According to PET-MAD-S 1.6 (machine-learned potential), tetragonal LuSbN₂F₂ (space group P-4m2) (remark: without LO-TO splitting) has a highest phonon wavenumber at q = 0 (without LO–TO splitting) of 605 cm⁻¹.
At the CHGNet 0.3.0 (machine-learned potential) level, tetragonal Al₂PtCo (space group P4/mmm) (+2% biaxial strain in the (001) plane, other dimensions held) shows an elastic strain energy of 12.10 meV/atom and an avg. in-plane stress (+ = tension) of 6.781 GPa.
At the PBE0 level, hexagonal B₂NAs (space group P-6m2) shows a theoretical VBM–CBM gap of 0.00 eV.
At the r2SCAN level, rhombohedral K₂ClBr (space group R-3m) (+1% biaxial strain in the (0001) plane) shows an ε⊥ (normal to the (0001) plane) of -1.087 %.
At the PBEsol level, orthorhombic MoW₃Se₆Te₂ (space group Pmm2) shows a theoretical VBM–CBM gap of 0.72 eV.
At the PW91 level, CuZnPb2O6 (space group R3) (remark: doubtful: it includes the strain energy of another functional's geometry) shows a formation energy per atom of -0.86 eV per atom.
At the r²SCAN+D3(BJ)-ATM level, rhombohedral InSe (+3% uniaxial strain along [0001]) shows a volume of 30.5 Å^3/atom.
According to r2SCAN, rhombohedral WIn₆O₁₂ (space group R-3) (+0.5% uniaxial strain along [1-100]) has a volume of 12.4 Å^3/atom. When unstrained WIn6O12 (R-3) is measured, the volume is 12.19 Å³/atom (diffraction).
According to r2SCAN, tetragonal Ti₂CaSrO₆ (space group P4/mmm) has a theoretical direct band gap of 2.505 eV.
At the PBE level, rhombohedral GaBO₃ (space group R-3c) (on the lattice of InBO3) shows a ⟨dNN⟩ of 1.570 Å and a mean distance between the gallium site and the 6 closest atoms of 2.187 Å.
According to WC, monoclinic TiW₂ZrSi₄ (space group Pm) (+4.5% shear strain between [010] and [001]) has a mean density of states in a window of roughly ±0.2 eV centred on EF of 0.631 states/eV per atom.
At the r2SCAN level, hexagonal TaBiS₄ (space group P-6m2) (remark: doubtful: it includes the strain energy of another functional's geometry) shows a formation energy per atom of -0.45 eV per atom.